First-principles data

Task: estimate the PBE+U result for monoclinic Na$_2$LiCoF$_6$ (P2$_1$/c).
Answer: formation energy -2.77 eV per atom

Experimentally, SbTeI (C2/m) has a formation enthalpy of -55.9 kJ/mol, or -0.193 eV per atom (at 298 K, by electromotive force measurements).
Task: estimate the PBE+D4 result for monoclinic antimony telluroiodide (P2$_1$/c) (remark: doubtful: it includes the strain energy of another functional's geometry).
Answer: formation energy -0.33 eV per atom

Q: What does PET-OMat-S (machine-learned potential) give for tetragonal Au$_4$Al$_5$Zn$_3$ (P$\bar{4}$2m)?
A: The formation energy is -0.32 eV per atom.

Task: estimate the PBEsol+D3(BJ) result for tetragonal HgBiAlTe$_4$ (I$\bar{4}$) (remark: doubtful: it includes the strain energy of another functional's geometry).
Answer: formation energy -0.09 eV per atom

Task: estimate the PBEsol result for LuYIn4Ga2 (Pmm2).
Answer: formation energy -0.46 eV per atom

Task: estimate the WC result for trigonal Ga$_3$P$_2$As (P3m1).
Answer: formation energy -0.35 eV per atom

Q: What does LDA give for trigonal In$_3$GaSe$_4$ (P3m1) (remark: doubtful: it includes the strain energy of another functional's geometry)?
A: The formation energy is -0.47 eV per atom.

Task: estimate the optB88-vdW result for hexagonal TiMoS$_4$ (P$\bar{6}$m2) (remark: doubtful: it includes the strain energy of another functional's geometry).
Answer: formation energy -1.19 eV per atom

Q: What does rev-vdW-DF2 give for trigonal Nb$_2$SeTe$_3$ (P3m1)?
A: The formation energy is -0.51 eV per atom.

Q: What does SevenNet-0 (machine-learned potential) give for orthorhombic CoCu$_3$ (Cmmm)?
A: The formation energy is 0.12 eV per atom.

In experiments on HfO2 (monoclinic, P21/c), the formation enthalpy is -1140 kJ/mol (298 K).
Q: What does LDA give for HfO2 (Pca21)?
A: The formation energy is -4.04 eV per atom.

Task: estimate the PBEsol result for rhombohedral NaAgCl$_2$ (R3m).
Answer: formation energy -1.07 eV per atom

Task: estimate the r2SCAN result for tetragonal KScTi$_2$O$_6$ (P4/mmm).
Answer: formation energy -3.08 eV per atom

Q: What does PBEsol give for orthorhombic Lu$_3$Pt$_2$PdBi$_3$ (Imm2)?
A: The formation energy is -0.99 eV per atom.

Task: estimate the PBE+D3(BJ) result for SbNbC2 (R3m).
Answer: formation energy 0.67 eV per atom

Q: What does SevenNet-l3i5 (machine-learned potential) give for tetragonal LaBiTi$_2$O$_6$ (P4/mmm)?
A: The formation energy is -2.61 eV per atom.